Simulation summary

Q: What does HSE06 hybrid DFT give for a Sb-for-Pb substitution in CdPbSe4Sn2 (space group P-1) (1 of 4 replaced)?
A: The calculated widest gap in the density of states around E_F is 0.527 eV and the calculated electronic gap between occupied and empty levels is 0.000 eV.

Q: What does r2SCAN meta-GGA give for CaGa3InTi2 (space group Fmm2)?
A: The bulk modulus is 85 GPa.

Q: What does HSE06 hybrid DFT give for a neutral vacant Sb site in Ca4GaSb (space group P4/mmm) (24-atom host supercell)?
A: The average DOS within approximately ±0.4 eV of the Fermi level is 0.283 states/eV per atom.

Task: estimate the HSE06 hybrid DFT result for the BRh6Sc2 (111) surface (space group Fm-3m) (9.1 Å slab).
Answer: calculated electronic band gap 0.0 eV

Task: estimate the DFT (PBEsol) result for the P2Ru3Ti (010) surface (space group Pmc21) (13.6 Å slab).
Answer: workfunction 4.0 eV

Task: estimate the r2SCAN+rVV10 result for the SeSn (100) surface (space group I4/m) (11.4 Å slab).
Answer: electron affinity χ 3.8 eV
In the lab, SeSn (orthorhombic (GeS-type, Pnma)) shows an electron affinity of 4.03 eV ((100) face, photoemission plus optical absorption).

Q: What does TASK give for a Sc-for-Mg substitution in wolframite-type MgMoO4 (1 of 4 replaced)?
A: The M_tot per cell is 0.999 μB and the max. atomic spin moment m_s is 0.528 μB.

Task: estimate the DFT-LDA result for MgY2Ag (space group P4/mmm).
Answer: average DOS within approximately ±0.2 eV of the Fermi level 1.115 states/eV per atom and average v_F 2.567 10⁵ m/s

Task: estimate the r2SCAN meta-GGA result for a S-for-N substitution (site 1 of 6) in AlN6Sc3Y2 (space group Pm) (1 of 12 replaced).
Answer: a-axis length 5.641 Å, unit cell dimension b 3.362 Å, c-axis length 8.027 Å, average distance from the dopant site to its 6 nearest neighbors 2.475 Å and change in average atomic volume 5.963 %

Q: What does r2SCAN meta-GGA give for a neutral vacant Se site in Mg2SeTe (space group R3m) (52-atom host supercell, chemical potentials taken from the elemental phases)?
A: The energy of formation is 4.7 eV.

Q: What does r2SCAN+rVV10 give for the Ca2MgNi2 (100) surface (space group Immm) (8.3 Å slab)?
A: The average DOS within approximately ±0.2 eV of the Fermi level is 0.598 states/eV per atom.

Q: What does r2SCAN+D3(BJ) give for a 2D form of AtPoRh (space group C2/m) (1-layer-thick film)?
A: The average nearest-neighbor distance ⟨d_NN⟩ is 2.735 Å, the thickness between the outermost atoms is 3.259 Å, the a-axis length is 3.979 Å and the unit cell dimension b is 7.097 Å.